DFT results

PBEsol gives monoclinic AlGaO3 (space group C2/c) (+0.8% biaxial strain in the (001) plane) a calculated direct gap Eg,dir of 3.052 eV. In experiments on AlGaO3 (alloy, R-3c), the band gap is 6.45 eV (film, XPS energy-loss onset).
GW (G0W0@r2SCAN) gives triclinic Sr2Pb4O4BrCl3 (space group P1) a calculated direct gap Eg,dir of 3.643 eV.
DD-PBE0 gives orthorhombic SrCaPd2O6 (space group Amm2) (-2.4% uniaxial strain along [010]) a calculated direct gap Eg,dir of 1.565 eV.
DSH predicts that monoclinic Li2HfZr3N6 (space group Cm) has a calculated direct gap Eg,dir of 3.142 eV.
DD-r2SCANH gives trigonal Al5InP2As4 (space group P3m1) (+1% uniaxial strain along [1-100]) a calculated direct gap Eg,dir of 2.211 eV.
DSH predicts that triclinic C22H12N2O2S (space group P-1) (at 1 GPa) has a calculated direct gap Eg,dir of 2.065 eV.
PBEsol predicts that tetragonal Be4HgTe5 (space group I-4m2) has a calculated direct gap Eg,dir of 1.402 eV.
evGW@r2SCAN predicts that cubic SrTiO3 (space group Pm-3m) has a calculated direct gap Eg,dir of 4.653 eV. Experimentally, SrTiO3 (Pm-3m) has a smallest direct gap of 3.75 eV (perovskite, ellipsometry).
r2SCAN predicts that Ga4AlP3As2 (space group Imm2) has a calculated direct gap Eg,dir of 1.630 eV.
r2SCAN gives monoclinic C6H7N3O3 (space group P21/c) (+1.6% biaxial strain in the (001) plane, other dimensions held) a calculated direct gap Eg,dir of 3.419 eV.
PBEsol predicts that rhombohedral LaNa3Se3 (space group R-3) has a calculated direct gap Eg,dir of 2.523 eV.
rSCAN predicts that rhombohedral Ba2LaTaO6 (space group R-3) (+0.75% uniaxial strain along [1-100]) has a calculated direct gap Eg,dir of 4.234 eV.
HSE06+D3(BJ) gives In2GaSe2S (space group P3m1) (+2.4% shear strain between [1-100] and [0001]) a calculated direct gap Eg,dir of 1.366 eV.
DD-r2SCANH predicts that monoclinic C2H9N11O8 (space group C2/c) has a calculated direct gap Eg,dir of 6.537 eV.
GW (G0W0@LDA) gives trigonal W2S2SeTe (space group P3m1) (-3% biaxial strain in the (0001) plane, other dimensions held) a calculated direct gap Eg,dir of 1.732 eV.
HSE06+D3(BJ) predicts that SnS2 (space group R-3m) has a calculated direct gap Eg,dir of 2.530 eV. Experiment gives SnS2 (CdI2 type (C6), P-3m1) a smallest direct gap of 2.88 eV (direct transition, optical absorption).